DFT results

ErPbZn (F-43m), +3% biaxial strain in the (001) plane / DFT (LDA) (remark: not the ground state) / computed band gap: 0.00 eV
Cu2O3Sr (Cmmm), at 1.5 GPa / DFT (PBEsol) / computed band gap: 0.00 eV
ε-TiH2 (I4/mmm), -1.6% biaxial strain in the (001) plane / rSCAN / computed band gap: 0.00 eV [lab value: unstrained TiH2 (Fm-3m): band gap 0 eV (metallic, no gap)]
K5CuSe3 (P-62m), +0.75% biaxial strain in the (0001) plane / DFT (PBE) / computed band gap: 0.62 eV